Computed values

According to LDA (VWN), cubic HfO2 (Fm-3m) has a computed band gap of 3.6 eV. In experiments on HfO2 (phase not stated), the band gap is 5.6 eV (approximate, gate dielectric). At the RPBE level, a freestanding sheet of Ge2S5SbSc (+1% in-plane biaxial strain) (remark: doubtful) shows an electron affinity of 5.5 eV. At the PBEsol level, AlLa3O9Ti2 (P4/mmm) ((100) plane strained biaxially by +1%) shows a computed band gap of 0.0 eV. According to SevenNet-0 (machine-learned potential), Ta2O5 (I4/mmm) has a volume of 19 Å³/atom. In the lab, Ta2O5 (Pmmm) shows a volume of 12.73 Å³/atom (diffraction). At the rigid-ion Morse (force field) level, MgO3Zn2 (P3m1) ((0001) plane strained biaxially by +1.2%) shows an energy relative to the unstrained cell of 1.583 meV/atom and a mean in-plane stress, positive in tension of 1.733 GPa. According to PBEsol, Ag3Ni3Sb2 (P4mm) has a computed band gap of 0.0 eV. According to PBE, Mo2W (Fmmm) has a density of states within about 0.2 eV of the Fermi level of 0.572 states/eV per atom and a mean Fermi velocity of 7.306 10⁵ m/s. At the PW91 level, CsCl-type RuTi (remark: without LO-TO splitting) shows a highest zone-center phonon of 218 cm-1. According to LDA, a sheet of NiO has a magnetic moment of 0.5 μB/atom. At the PBEsol level, AlGa2N3 (Imm2) (uniaxial strain ∥ [010]: +1%) shows a lowest optical phonon at the zone centre (negative if imaginary) of 175.0 cm⁻¹, a mean electronic relative permittivity of 5.460 and a long-wavelength refractive index (mean over directions) of 2.337. According to PBE+D3(BJ), Sn3SSe5 (R3) (+1.5% biaxial strain in the (0001) plane, other dimensions held) has an energy relative to the unstrained cell of 4.478 meV/atom and a mean in-plane stress, positive in tension of 1.882 GPa. At the WC level, B1 CGe shows a formation energy of 1.1 eV/atom. At the rev-vdW-DF2 level, BiGeSb3Te7 (P3m1) ((0001) plane strained biaxially by -3.6%) shows a volume of 31 Å³/atom. At the HSE06@PBE level, F2Sr (P4_2/mnm) shows a computed smallest direct gap of 8.383 eV. At the r2SCAN level, Ag2Y (I4/mmm) (remark: doubtful: it includes the strain energy of another functional's geometry) shows a formation energy of -0.3 eV/atom. In experiments on it, the formation enthalpy is -79.8 kJ/mol (high-temperature direct synthesis calorimetry). According to PBEsol, MoO6W (P4cc) ((100) in-plane biaxial strain of -1.5%, no out-of-plane cell relaxation) has an energy relative to the unstrained cell of 3.397 meV/atom and a mean in-plane stress, positive in tension of -2.884 GPa. At the MACE-MPA-0 (machine-learned potential) level, Co4GeTi (P-6m2) shows an elastic constant C44 of 22.43 GPa, a Poisson's ratio (Hill average) of 0.386, a longitudinal speed of sound in a polycrystal of 5.650 km/s, a transverse speed of sound in a polycrystal of 2.432 km/s and an elastic Debye temperature of 358.1 K. At the r2SCAN level, Ga2LaPt3 (P6/mmm) shows a density of states within about 0.2 eV of the Fermi level of 0.325 states/eV per atom. At the PET-MAD-S 1.6 (machine-learned potential) level, In2PSb (R3m) shows a shear modulus (Hill average) of 23.09 GPa, a Young's modulus (Hill average) of 60.26 GPa, an elastic constant C11 of 84.60 GPa, an elastic constant C12 of 34.69 GPa, an elastic constant C13 of 31.78 GPa and an elastic constant C33 of 97.81 GPa. According to PBE, Co3GePdSi (Pm) has a magnetic moment of 0.3 μB/atom. At the PBEsol level, InN6Sc2Y3 (Pm) (+3.6% [100]/[010] shear strain) shows a hole mass (harmonic mean over directions) of 0.428 m_e, an energy relative to the unstrained cell of 6.544 meV/atom and a shear stress of 4.471 GPa. At the PBE level, MgO2Zn (R-3m) shows a computed smallest direct gap of 3.288 eV. Experiment gives MgO2Zn (alloy, P63mc) a band gap of 4.5 eV (film). According to PBEsol, Al2GaInN4 (P2/m) (remark: without LO-TO splitting) has a highest zone-center phonon of 690 cm-1. According to AM05, K2Te (Fm-3m) (+6.75% [001]/[110] shear strain) has an electron effective mass of 0.31 m_e.